{"compound": "Au6ScZr5", "space_group": "Cm", "method": "r2SCAN", "calculated band gap E_g [eV]": 0.0}
{"compound": "Cr2LaO8Y", "space_group": "I-4m2", "method": "HSE06", "calculated band gap E_g [eV]": 2.1}
{"compound": "H6IrLiSr", "space_group": "F-43m", "method": "HSE06", "calculated band gap E_g [eV]": 4.8}
{"compound": "SeY2", "space_group": "Cmcm", "method": "HSE06", "calculated band gap E_g [eV]": 0.0}
{"compound": "LiGaH4", "space_group": "Cmcm", "method": "r2SCAN", "calculated band gap E_g [eV]": 5.1}
{"compound": "AsSbSr2Zn", "space_group": "Cmc21", "method": "HSE06", "calculated band gap E_g [eV]": 0.8}
{"compound": "Ge6La3N11", "space_group": "P4bm", "method": "HSE06", "calculated band gap E_g [eV]": 4.2}
{"compound": "monoclinic AsSi", "method": "GW (G₀W₀@r²SCAN)", "calculated band gap E_g [eV]": 1.8, "lab value": "band gap = 1.45 eV (powder, diffuse reflectance)"}
{"compound": "BiCrNbO6", "space_group": "Cmm2", "method": "HSE06", "calculated band gap E_g [eV]": 0.9}
{"compound": "FePd2", "space_group": "P-3m1", "method": "r2SCAN", "calculated band gap E_g [eV]": 0.0}
{"compound": "GaPO4·H2O", "space_group": "C2/c", "method": "HSE06", "calculated band gap E_g [eV]": 6.4}
{"compound": "RuS4Ta", "space_group": "Pmn21", "method": "HSE06", "calculated band gap E_g [eV]": 0.0}
{"compound": "C15H16N2O4S", "space_group": "P-1", "method": "HSE06", "calculated band gap E_g [eV]": 4.2}
{"compound": "Ge3Hf3Ni2", "space_group": "Cmcm", "method": "r2SCAN", "calculated band gap E_g [eV]": 0.0}
{"compound": "Cu3Ga4InY2", "space_group": "P-4m2", "method": "r2SCAN", "calculated band gap E_g [eV]": 0.0}
{"compound": "C9H14N3O10S3Tb", "space_group": "P-1", "method": "r²SCAN+rVV10", "remark": "4f levels left out", "calculated band gap E_g [eV]": 3.6}
{"compound": "S3Zr", "space_group": "P21/m", "method": "HSE06", "calculated band gap E_g [eV]": 2.0, "lab value": "optical gap = 2.0 eV (rounded literature value)"}
{"compound": "Al2Ba3Bi4", "space_group": "C2/c", "method": "HSE06", "calculated band gap E_g [eV]": 0.8}
{"compound": "Cl4F2K2Pu", "space_group": "C2/m", "method": "HSE06", "calculated band gap E_g [eV]": 2.9}
{"compound": "Br4KSc", "space_group": "C2/c", "method": "HSE06", "calculated band gap E_g [eV]": 4.1}
{"compound": "As2Ca2Zn", "space_group": "Ibam", "method": "HSE06", "calculated band gap E_g [eV]": 0.9}
{"compound": "F6MgMnZn", "space_group": "P-31c", "method": "r²SCAN+U", "calculated band gap E_g [eV]": 4.1}
{"compound": "Na3AsS4", "space_group": "P-421c", "method": "HSE06", "calculated band gap E_g [eV]": 2.7}
{"compound": "ordered Mg0.4Cd0.2Zn0.4Te", "space_group": "I-4m2", "method": "GW (G₀W₀@r²SCAN)", "calculated band gap E_g [eV]": 2.7}